First-principles data

formula; space group; case; functional; remark; result; experiment
Ba₂SrIn₂As₄; C2/m; +2.4% (001) biaxial strain; HSE; -; theoretical band gap 0.59 eV; -
Cu2CdGeS4; P1; -; HSE; -; energy of formation -0.51 eV/atom; -
C₂₈H₂₂O₂S₄; P2₁/c; -; HSE06+D3(BJ); doubtful: the cell isn't fully relaxed; volume 10.7 Å³/atom; volume = 10.96 Å³/atom (173 K, diffraction)
ZnSc2O; R-3m; -; LDA; -; "elastic constant C13 76.87 GPa; elastic constant C33 199.7 GPa; elastic constant C44 70.31 GPa; Poisson's ratio (Hill average) 0.271; longitudinal speed of sound in a polycrystal 6.424 km/s; transverse speed of sound in a polycrystal 3.599 km/s"; -
CrNi3As2; Ibam; -; GGA-PBEsol; without LO-TO splitting; top optical phonon 318 cm-1; -
Sr6Al2O; Fm-3m; on the lattice of Sr6In2O; HSE; -; density of states within about 0.2 eV of the Fermi level 1.031 states/eV per atom; -
Co₄Ag₃; I4/mmm; -; PET-OMat-S (machine-learned potential); -; volume 13.9 Å³/atom; -
Bi2RuFeO6; P4/mmm; -; r²SCAN; -; net moment 0.62 μB/atom; -
TiMnSe4; C2/m; -; r2SCAN+rVV10; -; bulk modulus 35 GPa; -
HfZrMoN₂; Cm; -; r²SCAN; -; "density 10.01 g/cm³; mean distance to the nearest neighbour 2.175 Å; lattice constant a 9.913 Å; lattice constant b 4.527 Å; lattice constant c 6.369 Å; β of the conventional cell 113.9 °"; -
La₄SnAsTe₂; P2/m; -; r²SCAN; -; elastic Debye temperature 234.6 K; -
TaNbVWTe8; Cm; -; r2SCAN+rVV10; -; "density of states within about 0.4 eV of the Fermi level 0.395 states/eV per atom; spin polarisation near the Fermi level -5.33 %; largest spin moment on one atom 1.605 μB"; -